formula  symmetry  system  measured  theory  remark  result
Ti2PtRhCu2Al2  P-4m2  -  -  GGA-PBEsol  -  mean atomic volume 13.9 Å³/atom
ordered ZnS0.25Se0.25Te0.5  I-42m  -  -  PET-MAD-S 1.6 (machine-learned potential)  -  C44 36.25 GPa; ν_VRH 0.288; longitudinal acoustic velocity (polycrystalline average) 4.159 km s⁻¹; polycrystalline transverse sound velocity 2.269 km s⁻¹; Debye temperature from elastic constants 258.8 K
Hf3PbO8  Immm  -  -  rev-vdW-DF2  -  mean atomic volume 12.9 Å³/atom
ScSbSe  P4/nmm  -  -  SOGGA  -  E_f -1.12 eV atom⁻¹
ordered MgSnSe1.5Te0.5  Cm  -  -  MS0  -  calculated band-gap energy 0.49 eV
Na2Fe2OSe2  I4/mmm  -  -  WC  -  net magnetization 1.14 μ_B/atom
ordered Sc2Hf0.5Ti0.5Ir3  C2/m  -  -  r²SCAN  without LO-TO splitting  ω_max(Γ) 294 cm^-1
BaSn3Te4  Pm-3m  -  -  r²SCAN  doubtful: the cell and its end members may not have kept one structure  mixing enthalpy with respect to Fm-3m SnTe and Fm-3m BaTe 84.92 meV/atom
Sr2AgMg  Amm2  -  -  MACE-MPA-0 (machine-learned potential)  -  min. optical phonon freq. at Γ (imag. as negative) 65.20 cm^-1
rutile MgF2  -  -  band gap = 12.4 eV (reflectance)  optB86b-vdW  -  calculated band-gap energy 7.19 eV
TiCuAl  P4/nmm  -  -  HISS  -  calculated band-gap energy 0.00 eV
Cs2PbCl2At2  I4/mmm  at 6 GPa  -  HSE12s  without LO-TO splitting  ω_max(Γ) 226 cm^-1